{"compound": "V2PtNiSi4", "space_group": "Pm", "method": "DFT-LDA", "D_calc [g/cm^3]": 7.147, "average nearest-neighbor distance ⟨dNN⟩ [Å]": 2.335, "lattice constant a [Å]": 5.614, "lattice parameter b [Å]": 3.317, "unit cell dimension c [Å]": 5.839, "angle between the a and c axes of the conventional cell [deg]": 90.36}
{"compound": "Pb3SnO", "space_group": "Pm-3m", "method": "DFT (PBEsol)", "D_calc [g/cm^3]": 10.05, "average nearest-neighbor distance ⟨dNN⟩ [Å]": 2.707, "lattice constant a [Å]": 4.999, "average distance from the Pb site to its 2 nearest neighbors [Å]": 2.500}
{"compound": "LaYGa2O6", "space_group": "P-3m1", "method": "DFT (PBE)", "D_calc [g/cm^3]": 5.661, "average nearest-neighbor distance ⟨dNN⟩ [Å]": 2.020, "lattice constant a [Å]": 3.696, "unit cell dimension c [Å]": 11.48, "average distance from the Ga site to its 5 nearest neighbors [Å]": 2.030}
{"compound": "Sc2Sb2SeTe5", "space_group": "Pm", "method": "DFT (PBE)", "D_calc [g/cm^3]": 5.511, "average nearest-neighbor distance ⟨dNN⟩ [Å]": 2.883, "lattice constant a [Å]": 7.267, "lattice parameter b [Å]": 4.195, "unit cell dimension c [Å]": 10.66, "angle between the a and c axes of the conventional cell [deg]": 103.0}
{"compound": "Cd2SnO4", "space_group": "Pbam", "experiment": "a = 5.546, b = 9.888, c = 3.193 Å (diffraction, on the paper's own axes)", "method": "DFT (PBE)", "D_calc [g/cm^3]": 7.265, "average nearest-neighbor distance ⟨dNN⟩ [Å]": 2.162, "lattice constant a [Å]": 5.662, "lattice parameter b [Å]": 10.13, "unit cell dimension c [Å]": 3.248, "min. NN distance for Sn [Å]": 2.085}
{"compound": "SrAl2TiO6", "space_group": "I-42m", "method": "r2SCAN meta-GGA", "D_calc [g/cm^3]": 4.794, "average nearest-neighbor distance ⟨dNN⟩ [Å]": 1.956, "lattice constant a [Å]": 5.204, "unit cell dimension c [Å]": 7.301, "average distance from the Ti site to its 4 nearest neighbors [Å]": 1.988}
{"compound": "MgY4ScFe2", "space_group": "R-3m", "method": "DFT (PBE)", "D_calc [g/cm^3]": 4.694, "average nearest-neighbor distance ⟨dNN⟩ [Å]": 3.068, "lattice constant a [Å]": 5.064, "unit cell dimension c [Å]": 25.64, "average distance from the Fe site to its 14 nearest neighbors [Å]": 3.351}
{"compound": "Ru2Co5Ge2Si2", "space_group": "P3m1", "method": "DFT (PBEsol)", "D_calc [g/cm^3]": 8.549, "average nearest-neighbor distance ⟨dNN⟩ [Å]": 2.307, "lattice constant a [Å]": 3.932, "unit cell dimension c [Å]": 10.13, "Co-site bond distance averaged over the first neighbor shell [Å]": 2.539}
{"compound": "MgCdZnSe3", "space_group": "P3m1", "method": "DFT (PBEsol)", "D_calc [g/cm^3]": 4.756, "average nearest-neighbor distance ⟨dNN⟩ [Å]": 2.515, "lattice constant a [Å]": 4.160, "unit cell dimension c [Å]": 10.23, "average distance from the Se site to its 4 nearest neighbors [Å]": 2.552}
{"compound": "Cd5S3Se2", "space_group": "R3m", "method": "DFT (PBEsol)", "D_calc [g/cm^3]": 5.185, "average nearest-neighbor distance ⟨dNN⟩ [Å]": 2.555, "lattice constant a [Å]": 4.196, "unit cell dimension c [Å]": 51.42, "average distance from the Cd site to its 4 nearest neighbors [Å]": 2.571}
{"compound": "MgZnHf2O6", "space_group": "Pmc21", "method": "DFT (PBE)", "D_calc [g/cm^3]": 7.866, "average nearest-neighbor distance ⟨dNN⟩ [Å]": 2.045, "lattice constant a [Å]": 7.876, "lattice parameter b [Å]": 5.346, "unit cell dimension c [Å]": 5.442, "average distance from the Hf site to its 6 nearest neighbors [Å]": 2.094}
{"compound": "NbPt2Se6", "space_group": "C2/m", "method": "PBE+D3(BJ)", "D_calc [g/cm^3]": 8.315, "average nearest-neighbor distance ⟨dNN⟩ [Å]": 2.543, "lattice constant a [Å]": 12.78, "lattice parameter b [Å]": 3.659, "unit cell dimension c [Å]": 8.386, "angle between the a and c axes of the conventional cell [deg]": 102.9}
{"compound": "CaF2-type cobalt disilicide", "system": "ε_biax = +2.4% in the (001) plane", "experiment": "unstrained CoSi2 (Fm-3m): density = 4.9 g/cm³ (300 K)", "method": "DFT (PBE)", "D_calc [g/cm^3]": 4.875, "average nearest-neighbor distance ⟨dNN⟩ [Å]": 2.336, "shortest Si–X distance (X in the first shell) [Å]": 2.336, "longest Si bond length in the first coordination shell [Å]": 2.336, "εzz (z normal to the (001) plane) [%]": -2.781}
{"compound": "manganese gallium nitride", "space_group": "Pm-3m", "system": "ε_biax = -0.8% in the (001) plane", "method": "DFT (PBEsol)", "D_calc [g/cm^3]": 8.073, "average nearest-neighbor distance ⟨dNN⟩ [Å]": 2.006, "shortest N–X distance (X in the first shell) [Å]": 1.848, "longest N bond length in the first coordination shell [Å]": 1.871, "εzz (z normal to the (001) plane) [%]": 0.427}
{"compound": "Li2FeCoO4", "space_group": "P2/m", "method": "DFT (PBEsol)", "D_calc [g/cm^3]": 4.781, "average nearest-neighbor distance ⟨dNN⟩ [Å]": 1.977, "lattice constant a [Å]": 4.927, "lattice parameter b [Å]": 2.854, "unit cell dimension c [Å]": 5.040, "angle between the a and c axes of the conventional cell [deg]": 109.2}
{"compound": "MgZnO2", "space_group": "P4/mmm", "method": "DFT (PBEsol)", "D_calc [g/cm^3]": 5.294, "average nearest-neighbor distance ⟨dNN⟩ [Å]": 2.118}